Computed values

- orthorhombic SnPb3S2Se2 (#65), external pressure of 4 GPa: HISS+SOC V/N 25.4 A^3/atom
- rhombohedral elemental fluorine (F) (#166): LDA (remark: doubtful: the pseudopotential, basis or grid may have caused an error) V/N 11.1 A^3/atom
- trigonal InLi2NaP2 (#164): PET-OMat-S+D3(BJ) (machine-learned potential) V/N 16.4 A^3/atom
- CdZn3Te2Se2 (Amm2): Stillinger-Weber (force field) V/N 26.7 A^3/atom
- triclinic Au2SrSiS3Se (#1): r2SCAN V/N 24.8 A^3/atom
- rhombohedral CaRaSe2 (#166): r2SCAN V/N 32.7 A^3/atom
- rhombohedral SnPd5 (#155): vdW-DF3-opt2 V/N 15.6 A^3/atom
- tetragonal AlInZnS4 (#82), (100) in-plane biaxial strain of +1.5%: PBEsol V/N 22.4 A^3/atom
- cubic RhPTe (#198): PBEsol V/N 18.1 A^3/atom
- rhombohedral zinc metal (Zn) (#166): LDA V/N 13.7 A^3/atom [lab value: Zn (P63/mmc): volume = 15.21 Å³/atom (diffraction)]
- In2SnS (I-42d), -1.5% biaxial strain in the (001) plane: r2SCAN V/N 30.6 A^3/atom
- orthorhombic Al2GaSb3 (#44): TM V/N 28.7 A^3/atom
- rhombohedral AuIr3 (#166), (0001) in-plane biaxial strain of +2%: SevenNet-0 (machine-learned potential) V/N 15.6 A^3/atom
- rhombohedral ZrSi5N8 (#166): MS1 V/N 9.3 A^3/atom
- orthorhombic MnNbTa (#46): HSE06 V/N 15.8 A^3/atom
- infinite-layer CuCaO2: LDA V/N 11.0 A^3/atom